- ZnGaAsS in Pmm2: r2SCAN meta-GGA density 4.75 g/cm³, cohesive energy 3.23 eV/atom
- PdPt3Pb4 in P-3m1: r2SCAN meta-GGA formation energy -0.31 eV per atom
- RaIr2P2 in P3221: HSE06 hybrid DFT calculated least direct gap 0.39 eV, calculated band gap with spin-orbit coupling 0.24 eV
- InGaTeO6 in P321: r2SCAN meta-GGA shear modulus 90 GPa, Young's modulus 234 GPa
- Sr3Ru5O15(O2) in P-1: r2SCAN meta-GGA volume 14.0 Å³ per atom
- GdTi4C2O4 in P2/c, He interstitial defect (He_i): r2SCAN meta-GGA binding energy of one added He atom -0.50 eV, volume that one added He atom takes up 1.8 Å³, change of the cell's net moment with one He atom added 0.00 μB
- Ga7Se10 in R32: r²SCAN+rVV10 formation energy -0.68 eV per atom
- Ti3TaN4 in Pm-3m: r2SCAN meta-GGA density 8.06 g/cm³, energy above competing phases 64 meV/atom, cohesive energy 6.88 eV/atom, states at Fermi level 0.42 per eV per atom
- Ni12In2AlTe2 in I4mm: DFT (PBEsol) density 8.93 g/cm³, energy above competing phases 24 meV/atom, states at Fermi level 0.80 per eV per atom
- MoTe2 in Pmn21: r²SCAN+rVV10 formation energy -0.29 eV per atom; vs experiment: MoTe2 (P21/m): formation enthalpy -84 kJ/mol (powder, 298.15 K, quoted from O'Hare and Hope)
- Sc6FePd2 in P-62m, compare: mixture: PBEsol against the same mixture energy in PBEsol above the mixture of its competing phases 56 meV per atom
- PdIn7V7O28(SO4) in P1: r²SCANh volume 13.3 Å³ per atom
- LiCrSiO4 in Imma: r²SCAN+U volume 8.9 Å³ per atom
- Ba3Ca2As3 in P63/mcm: r²SCAN+rVV10 formation energy -1.23 eV per atom
- Ge2Nb3Te5 in Pm-3m: r2SCAN meta-GGA (remark: the magnetic order is undecided) magnetic moment 0.20 μB per atom
- Ca3La2Co6 in R-3m: DFT (PBEsol) (remark: the magnetic order is undecided) magnetic moment 0.00 μB per atom